Calculated properties

When HoCoO3 (Pnma) is measured, the volume is 10.27 Å³/atom (diffraction).
Task: estimate the r2SCAN result for orthorhombic holmium cobaltite.
Answer: mean atomic volume 10.1 Å^3/atom

Task: estimate the revPBE result for L21 GaMnRu2.
Answer: μ_spin(Mn) 2.65 Bohr magnetons

As measured, MnAl2O4 (Fd-3m) has a = 8.271 Å (spinel).
Task: estimate the revTPSS result for manganese aluminum oxide spinel (space group Fd-3m, #227).
Answer: cell length a 8.223 Å

In the lab, V5Ge3 (P63/mcm) shows a volume of 14.23 Å³/atom (diffraction).
Q: What does MACE-MPA-0 (a learned potential that was trained on PBE), at its own relaxed structure and not DFT's give for V5Ge3 (space group I4/mcm, #140)?
A: The mean atomic volume is 13.8 Å^3/atom.

As measured, LiCaAlF6 (P-31c) has a volume of 11.57 Å³/atom (diffraction).
Task: estimate the r2SCANh result for colquiriite lithium calcium hexafluoroaluminate.
Answer: mean atomic volume 11.5 Å^3/atom

In experiments on CrOCl (Pmmn), the band gap is 2.8 eV.
Q: What does G0W0@HSE06 with spin-orbit coupling give for CrOCl (space group Pmmn) (on the r2SCAN+U+rVV10 structure)?
A: The calculated band gap E_g is 4.14 eV.

Measurements on BiSCl (Pnma) find a volume of 25.79 Å³/atom (diffraction).
Task: estimate the vdW-DF-cx result for demicheleite-(Cl) (BiSCl) (space group Pnma).
Answer: mean atomic volume 25.2 Å^3/atom

Task: estimate the r2SCAN+rVV10 result for vanadyl molybdate (space group P4/n, #85).
Answer: heat of formation -2.34 eV atom⁻¹

Task: estimate the HSE06 result for cubic nickel diselenide.
Answer: μ_spin(Ni) 1.48 Bohr magnetons

In experiments on MnSi (P213), the ordered moment is 0.4 μB (cubic B20, for Mn, helimagnetic ordered state).
Q: What does revPBE give for B20 manganese monosilicide (space group P213, #198)?
A: The μ_spin(Mn) is 1.01 Bohr magnetons.

Task: estimate the r2SCAN+D4 result for molybdenum tribromide (space group Pmmn, #59) (remark: in its own antiferromagnetic order).
Answer: magnetization M 0.00 μB/atom

Task: estimate the PBEsol result for B33 PtHf.
Answer: cell length a 3.349 Å, lattice constant b 10.235 Å and cell parameter along the c axis 4.263 Å